Calculated properties

With LAK on r2SCAN geometries, we obtain for an O atom (bonded to 2 In and 2 Zn; 3.05 Å from the defect) at an O vacancy holding one H (charge +1; as H on metal; the missing O was bonded to 4 In; nearest metals In at 2.1 Å, In at 2.2 Å, In at 2.4 Å, In at 2.7 Å and Zn at 3.0 Å) in amorphous indium gallium zinc oxide with an atomic ratio of In:Ga:Zn = 2:1:3 (remark: such values missed their lab check; a learned potential made the glass; the sign means little, as η is near 1) an oxygen-17 quadrupolar coupling C_Q of 2.40 MHz. Calculations on an interstitial He atom in hexagonal Ti in P6₃/mmc, No. 194 (additional low-lying site, He in 4-fold Ti coordination, offset by 1.65 Å from the nearest unrelaxed Ti position) with PBEsol on rescaled r2SCAN geometries (remark: not checked against measurements) yield a ΔE without ZPE vs. the lowest-energy r2SCAN site (He next to 3 Ti) of 0.19 eV. Calculations on Cu diffusing by the vacancy mechanism in cubic Mo₃Si in Pm-3n, No. 223 (occupying the Mo lattice site, associated with a missing Mo atom) with RPBE on r2SCAN geometries (remark: the same calculation in r2SCAN missed its lab check; an upper bound) yield a diffusion activation energy at constant vacancy concentration of 1.59 eV. Calculations on the gas-phase dissociation RhCp(CO)(thf) → RhCp(CO) + THF (thf: tetrahydrofuran) with PBE0-D3(BJ)//ωB97X-D3(BJ) (remark: not checked against measurements; a ground state's spin is unsure) yield a ΔE_diss(0 K) of 0.95 eV. Calculations on V- and N-doped o-ZrO₂ (Pca2₁), V on 3.12% of cation sites and N on 1.56% of anion sites (unstressed, one Zr₃₁VO₆₃N SQS, +P to −P along the lowest unconstrained path located, 32 f.u. switched) with DFT (r2SCAN) (remark: not checked against measurements) yield a ferroelectric switching energy barrier of 28.7 meV per formula unit. With RPBE//r2SCAN+rVV10, we obtain for the reaction HF(g) → HF(surface, split or whole) on hydroxylated α-Al2O3(1-102), with 4.1 terminal OH and 4.1 bridging OH per nm², after adsorbing 0.8 HF per nm² (1.22 nm^2 surface supercell) (remark: not checked against measurements; the starting surface has a lower form) a coverage-averaged reaction energy, 0 → this coverage of -1.81 eV. With rev-vdW-DF2, we obtain for Si2H6 adsorbed on Co/Si-terminated CoSi(100) precovered with 8.5 Cl per nm² (1.17 nm² cell) (remark: this method missed its lab check on clean surfaces; the surface itself rearranges; it may split as it lands) an energy of adsorption (negative = exothermic) of -0.30 eV. Calculations on a Ga atom (bonded to 4 O at 1.78 to 1.88 Å) in amorphous indium gallium oxide with an atomic In:Ga ratio of 1:5 (quenched structure 6, no defects) with LAK on r2SCAN geometries (remark: such values missed their lab check; a learned potential made the glass) yield a ⁷¹Ga C_Q of -15.9 MHz. With DFT (r2SCAN), we obtain for an O vacancy with one H 2.0 Å away (charge 0; as H on metal; the missing O was bonded to 2 In and 2 Zn; the metals nearest to the vacant site are Zn at 1.9 Å, In at 2.0 Å, In at 2.2 Å, Zn at 3.0 Å and Zn at 3.3 Å) in amorphous In-Zn oxide (In:Zn = 1:2) (remark: not checked against measurements; a learned potential made the glass; it may ionize in a larger cell; this form is never the stable one in HSE06) an rms EPR linewidth ΔB_rms (whole pattern, In, Ga and H hyperfine structure) of 158.3 mT, an rms EPR linewidth ΔB_rms (whole pattern, In, Ga and H hyperfine structure, top-contributing nucleus left out) of 60.1 mT and a participation ratio P of the spin distribution (~160-atom cell, whole cell = 1) of 0.098. Calculations on interstitial H in non-crystalline Sn-Zn oxide of metal ratio Sn:Zn = 2:1 (average over sites) with DD-PBE0 (remark: a learned potential made the glass; not checked against measurements; leaves out levels buried in the valence band, so may be too shallow; some of its traps are shallow in r2SCAN, and may ionise in a larger cell) yield a filled Kohn-Sham defect level relative to the conduction band minimum, charge -1, as a hydroxyl beside two trapped electrons of -1.68 eV. With a mean-field microkinetic model on rev-vdW-DF2 (worse than guessing on published processes), we obtain for the WOCl₄/CH₃OH thermal ALD process for W on W(110) (doses: 10 Pa for 2 s then 100 Pa for 10 s, with 5 s purges) (remark: this model missed its lab check; no growth of W; that may be false, as this functional puts deposition too far uphill) a net W loading per cycle at T = 300 °C of 0.00 atoms/nm² and a net W loading per cycle at T = 400 °C of 0.00 atoms/nm². Calculations on the reaction Zr(NMe2)4 → Zr(NMe2)3* + NMe2* (dissociative adsorption) on clean ZnO(10-10) (wurtzite) (periodic surface cell, 1.34 nm²) with r2SCAN+rVV10 (remark: crowded by its periodic images; the saddle covers only a later part of the step) yield a transition-state interatomic distance of the Zr–O bond made in the reaction of 2.13 Å, a transition-state interatomic distance of the N–Zn bond made in the reaction of 1.93 Å, a R(Zr-N) in the transition-state geometry, bond broken of 2.97 Å and a lower bound on the imaginary frequency of the transition state of 42 1/cm. With DFT-PBEsol, we obtain for a cubic Pt(1 0 0) slab in Fm-3m, No. 225 (reconstruction not included) (remark: not checked against measurements) a work function Φ of 5.8 eV. As measured, it has a work function of 5.75 eV (fcc, (100) face). With HSE06 ΔSCF on r2SCAN+rVV10 geometries, we obtain for a Hf atom (bonded to 4 Cl, and to 2 Ge of the surface) of intact adsorbed HfCl4 on bare Si₀.₅Ge₀.₅(100) in the p(2×2) buckled-dimer reconstruction (areal coverage of 0.82 per square nanometer) (remark: not checked against measurements; one random arrangement of the alloy; less sure, as electrons probably drifted into a level that the hole pulls down; less sure for a transition metal in a compound) a XPS chemical shift of Hf 4f7/2 vs. Hf bonded to 4 Cl in HfCl₄(g) of -2.16 eV. With DFT (r2SCAN), we obtain for a Zn atom (neighbours O at 1.94, 1.96 and 2.03 Å; H at 1.70 Å; nearest metal Zn at 3.00 Å; 1.7 Å from the defect) at an O vacancy holding one H (charge -1; as H on metal; the missing O was bonded to 2 In and 2 Zn; nearest metals Zn at 1.8 Å, In at 2.3 Å, In at 2.4 Å, Zn at 2.7 Å and Zn at 3.6 Å) in amorphous indium zinc oxide with an atomic In:Zn ratio of 1:5 (remark: not checked against measurements; a learned potential made the glass; it may ionize in a larger cell; metals trap two of the electrons, and in HSE06 such forms are almost never as stable as charge +1; without the cell's charged background, about 0.2 eV higher per unit of positive charge; with the core hole its sign may differ) an initial-state chemical shift of the Zn 1s binding energy from its mean in the defect-free film of 0.49 eV and an initial-state chemical shift of the Zn 1s XPS binding energy from the same atom's defect-free value of 0.67 eV. Calculations on interstitial O atom in the vicinity of the a-SiO₂/a-InGaZnO₄ interface (depth 4.7 Å in a-InGaZnO₄ from interface 1, coordination: 1 In + 1 O + 1 Zn (q = +2), 1 Ga + 1 In + 1 Zn (q = -2)) with TASK (remark: one site in one model; the glass itself may hold the carrier; not converged with the cell's size; the same calculation in HSE06 missed its lab check) yield a defect level (0/-2) above EV of a-InGaZnO₄ of 0.95 eV.